Calculated properties

According to MACE-MPA-0 (machine-learned potential), Zr2AlO5 (Cmcm) has a wavenumber of the lowest-lying optical phonon at the Brillouin zone centre (negative if imaginary) of 29.09 cm^-1. At the optB88-vdW level, CIN (P4/nmm) (remark: doubtful) shows a harmonic mean of the directional hole effective masses of 1.927 mₑ. At the SOGGA level, BeCu2GeS4 (I-4) shows a photon energy at which the absorption coefficient reaches 10 μm⁻¹ of 1.777 eV, an optical reflectance for 589 nm light of 32.70 %, a 589 nm refractive index of 3.173, an extinction coefficient k at 589 nm of 1.201, a 193 nm refractive index of 2.505 and an extinction coefficient k at 193 nm of 1.705. According to r2SCAN, MoZn (I4/mmm) (+2% equibiaxial strain in (100), other strain components zero) has a D(E) averaged from about 0.2 eV below to about 0.2 eV above EF of 0.348 states/eV per atom, an E_strain of 14.22 meV atom⁻¹ and an average in-plane normal stress (+ tensile, − compressive) of 7.265 GPa. According to HSE06, NaCrS2 (P-3m1) (same cell size and shape as NaRhS2) has a shear modulus (VRH average) of 44.48 GPa, a Hill-averaged Young's modulus of 110.2 GPa, an elastic stiffness constant C11 of 145.4 GPa, an elastic stiffness constant C12 of 42.14 GPa, an elastic stiffness constant C13 of 34.34 GPa and an elastic stiffness constant C33 of 123.8 GPa. According to rev-vdW-DF2, AuFeFBr3 (P1) has a formation enthalpy of -0.75 eV atom⁻¹. According to HSE06+D3(BJ), ordered TiTaTe0.25Se0.75 (I4mm) (same cell size and shape as Hf4Ta4TeSe3) has a D(E) averaged from about 0.4 eV below to about 0.4 eV above EF of 0.479 states/eV per atom. According to r2SCAN+rVV10, SrGe2P2 (R-3m) (+1.5% uniaxial strain along [0001]) has a D(E) averaged from about 0.2 eV below to about 0.2 eV above EF of 0.050 states/eV per atom, an E_strain of 1.028 meV atom⁻¹ and a uniaxial normal stress (compression negative) of 1.091 GPa. At the r2SCAN level, TiMnO4 (P21/c) shows a unit cell dimension a of 5.362 Å, a lattice constant b of 4.509 Å, a unit cell dimension c of 5.344 Å, a density ρ of 4.694 g/cm³, an average nearest-neighbour interatomic distance of 1.893 Å and a ∠(a, c) of the conventional cell of 114.0 deg. In the lab, unstrained CdTe (F-43m) shows a volume of 34.01 Å³/atom (diffraction). According to HSE06, rock-salt CdTe (Fm-3m) (+0.8% uniaxial strain along [001]) has a mean atomic volume of 28.1 Å³ per atom. According to MACE-MPA-0 (machine-learned potential), InB3AsPSb2 (I212121) has a formation enthalpy of 0.22 eV atom⁻¹. According to HSE06, Zn5HgSe3Te3 (P3m1) ([11-20]–[1-100] shear strain: +4.5%) has an average nearest-neighbour interatomic distance of 2.538 Å, a shortest Se–neighbor distance in the first coordination shell of 2.467 Å and a distance from selenium to the furthest atom in its first coordination sphere of 2.657 Å. According to PBEsol, Mo2Cr3C2 (C2/m) (remark: doubtful: the average over energy may be far from the value at the Fermi level itself, and can even change the other way) has a D(E) averaged from about 0.2 eV below to about 0.2 eV above EF of 0.678 states/eV per atom. According to HSE06, Mg2LaTaO6 (C2/m) has a formation enthalpy of -2.98 eV atom⁻¹. At the r2SCAN level, Al8C2S7O (Cm) (+1.5% equibiaxial strain in (010), other strain components zero) shows an electron effective mass m* of 0.34 mₑ. At the DSH level, CsMg4SbAs2 (P4/mmm) (+1% biaxial strain in the (100) plane) shows a calculated smallest direct gap of 1.804 eV. At the MACE-MPA-0 (machine-learned potential) level, CuZnInSe3 (Cm) shows a bulk modulus K of 51 GPa. According to HSE06, HfCoNiSi3 (R3m) has a calculated band gap of 0.00 eV. According to CAM-B3LYP, PbIBr2 (C2/m) has a calculated band gap of 3.95 eV. At the mBEEF level, W2Si3C5 (Imm2) ([010] axis strained uniaxially by +3%) (remark: doubtful: the cells may differ in a second way, such as a distortion that only some of them made, so their differences needn't come from the stated change) shows a D(E) averaged from about 0.2 eV below to about 0.2 eV above EF of 0.409 states/eV per atom. According to r2SCAN+D3(BJ), 1T-SiTe2 (P-3m1) (+2.4% uniaxial strain along [1-100], other dimensions held) has an average nearest-neighbour interatomic distance of 2.718 Å, a shortest Si–neighbor distance in the first coordination shell of 2.718 Å and a distance from silicon to the furthest atom in its first coordination sphere of 2.738 Å. According to PBEsol+D3(BJ), ordered Mg0.25Cd0.75S0.5Se0.5 (R3m) has an electron effective mass m* of 0.12 mₑ. When C6H6BrN (P21/m) is measured, the volume is 11.43 Å³/atom (120 K, diffraction). At the rVV10 level, C6H6BrN (P21/m) shows a mean atomic volume of 10.9 Å³ per atom. According to r2SCAN, SrLi2Cu (Cmcm) has a formation enthalpy of 0.02 eV atom⁻¹. According to MACE-MPA-0 (machine-learned potential), Mg5Ir6Al (Immm) (remark: without LO-TO splitting) has a highest Γ-point phonon frequency of 316 cm^-1. According to r2SCAN, InGa6N7 (R3m) ([1-100] axis strained by -1.5%, remaining dimensions unchanged) has an electron effective mass m* of 0.16 mₑ. According to r2SCAN, Hg6TeSe5 (P1) has a formation enthalpy of -0.24 eV atom⁻¹. At the PBEsol level, Ti2RuGe2 (P4/mbm) shows a mean atomic volume of 15.1 Å³ per atom. According to rev-vdW-DF2, VS2 (R3m) has a D(E) averaged from about 0.2 eV below to about 0.2 eV above EF of 0.834 states/eV per atom. At the MS-B86bl level, ordered CdGe0.5Si0.5N2 (I-42m) (biaxially strained by +1.5% in the (001) plane) shows an electron effective mass m* of 0.13 mₑ. At the HSE06 level, PdCuZn4 (C2/m) shows a formation enthalpy of -0.30 eV atom⁻¹. At the PBEsol level, Sc5Ag4Cd (P4/mmm) shows a bulk modulus K of 88 GPa.